{"formula": "CeCo2Si2", "sg": "No. 139", "lab value": "band gap 0 eV (a metal, no gap)", "xc": "r2SCAN", "calculated bandgap energy [eV]": 0.00}
{"formula": "Bi2SnSe4", "sg": "No. 166", "xc": "HSE06", "remark": "without spin-orbit coupling", "calculated bandgap energy [eV]": 0.57}
{"formula": "Ag2SnSe3", "sg": "No. 9", "lab value": "Ag2SnSe3 (phase not stated): band gap 0.81 eV (293 K, photoelectric gap, photoconductivity)", "xc": "r²SCAN+rVV10", "calculated bandgap energy [eV]": 0.23}
{"formula": "rock-salt CaTe", "sg": "No. 225", "lab value": "optical gap 4.1 eV", "xc": "HSE06+D3", "calculated bandgap energy [eV]": 2.13}
{"formula": "Ge2Te3", "sg": "No. 163", "xc": "HSE06", "calculated bandgap energy [eV]": 1.06}
{"formula": "Lu16O15Se8S", "sg": "No. 8", "xc": "r²SCANh", "calculated bandgap energy [eV]": 3.18}
{"formula": "RbInTe2", "sg": "No. 140", "xc": "HSE06", "calculated bandgap energy [eV]": 1.89}
{"formula": "K3SiS3", "sg": "No. 12", "xc": "HSE06", "calculated bandgap energy [eV]": 3.92}